Within DFT-r2SCAN, Pb₃Se₂Te (P2₁/m, monoclinic) is found to have a V/N of 31.2 Å3/atom. PtGeSe (Pca2₁, orthorhombic) was studied in PET-MAD-S 1.6 (machine-learned potential), where its V/N equals 18.6 Å3/atom. In the lab, it shows a volume of 18.24 Å³/atom (diffraction). Within MEAM (force field), TiN (+1% equibiaxial strain in (111)) is found to have a V/N of 9.7 Å3/atom. In the lab, unstrained TiN (Fm-3m) shows a volume of 9.51 Å³/atom (diffraction). Within DFT-PBEsol, HfTaW (Imma, orthorhombic) is found to have a V/N of 18.6 Å3/atom. LiSe (P-1) was studied in DFT-r2SCAN, where its V/N equals 21.1 Å3/atom. Within DFT-HSE06, W₃Ti (Fm3̄m, cubic) is found to have a V/N of 15.7 Å3/atom. Rb₂Zn₂OSe₂ (C2/m, monoclinic) was studied in PET-OMat-S+D3(BJ) (machine-learned potential), where its V/N equals 23.7 Å3/atom. Within r2SCAN+D3(BJ), Hg₃SbAs₂P₃ (Cm, monoclinic) is found to have a V/N of 25.9 Å3/atom. Cs2AgBiCl6 double perovskite (Fm-3m) (-2.4% biaxial strain in the (001) plane) was studied in MACE-MPA-0 (machine-learned potential), where its V/N equals 32.6 Å3/atom. In experiments on unstrained Cs2AgBiCl6 (Fm-3m), the volume is 31.43 Å³/atom (293 K, diffraction). ordered Lu₂S₂Te₀.₅Se₀.₅ (C2/m, monoclinic) was studied in DFT-PBEsol, where its V/N equals 26.0 Å3/atom. Within TM, ZrGe (Cmcm, orthorhombic) is found to have a V/N of 18.4 Å3/atom. Within DFT-r2SCAN, As₂Al₂N₃P (Pmm2, orthorhombic) is found to have a V/N of 14.2 Å3/atom. InGa3P2Sb2 (Pm) (-4.5% uniaxial strain along [100]) was studied in HSEsol, where its V/N equals 24.2 Å3/atom. Within DFT-PBEsol, CoNiFe (Imm2) is found to have a V/N of 10.7 Å3/atom. ScAgGa (P6̄m2, hexagonal) was studied in PET-MAD-S 1.6 (machine-learned potential), where its V/N equals 18.4 Å3/atom. Within DFT-HSE06, In3AlP3Sb (Pmm2) (+1% biaxial strain in the (100) plane) is found to have a V/N of 26.8 Å3/atom. In₃Ga₃AlSb₇ (R3m, rhombohedral) was studied in SevenNet-l3i5 (machine-learned potential), where its V/N equals 32.9 Å3/atom. Within DFT-PBEsol, Sc₂InN₃ (I4/mmm, tetragonal) (under an applied pressure of 5 GPa) is found to have a V/N of 11.4 Å3/atom. SiGe (P3m1) was studied in DFT-HSE06, where its V/N equals 21.4 Å3/atom. La₂Au₃Zn (Pmm2, orthorhombic) was studied in MACE-MPA-0 (machine-learned potential), where its V/N equals 24.2 Å3/atom. Within SG4, Na₂LiZr₃Rh₃Sn₃ (Imm2, orthorhombic) is found to have a V/N of 17.3 Å3/atom. YSc2In2N5 (I4/mmm) was studied in SOGGA11, where its V/N equals 12.6 Å3/atom. BaCuAlSi₂ (I4̄m2, tetragonal) (uniaxial strain ε = +0.8% along [001]) was studied in DFT-PBEsol, where its V/N equals 19.3 Å3/atom. Within rVV10, HfZrNbTe₆ (P3m1, trigonal) is found to have a V/N of 30.0 Å3/atom.